Computed values

Q: What does PBEsol give for PdTl2Br6 (space group Fm-3m)?
A: The mean atomic volume is 28.6 A^3/atom.

Q: What does r2SCAN give for Sc2RuNi (space group Fm-3m)?
A: The cell parameter a is 6.337 angstrom.

Task: estimate the r2SCAN+rVV10 result for Ni-site Au (Au(Ni)) in nickel oxide (NiO) (space group Fm-3m) (with 12.5% gold) (remark: not the ground state).
Answer: calculated E_LUMO − E_HOMO 0.000 eV

Q: What does r2SCAN+rVV10 give for CoPt2Ge4 (space group C2/m)?
A: The calculated E_gap is 0.00 eV.

Q: What does r2SCAN give for Al-site Si (Si(Al)) in MgAu8Al2 (space group P-1) (site fraction 1/6)?
A: The cell parameter a is 4.272 angstrom, the cell parameter along the b axis is 6.877 angstrom, the lattice constant c is 7.697 angstrom, the average nearest-neighbor distance at the 12-coordinate dopant site is 2.936 angstrom and the relative change in volume per atom is 1.687 %.

Task: estimate the r2SCAN result for TiV14W12 (space group I4/mmm).
Answer: cell parameter a 9.206 angstrom and lattice constant c 9.245 angstrom

Q: What does PET-MAD-S 1.6 (machine-learned potential) give for Ga2Mg5Bi (space group I4/mmm)?
A: The mean atomic volume is 21.5 A^3/atom.

Task: estimate the SevenNet-l3i5 (machine-learned potential) result for AgAlSe2 (space group P42/m).
Answer: mean atomic volume 31.7 A^3/atom
Measurements on AgAlSe2 (I-42d) find a volume of 23.83 Å³/atom (diffraction).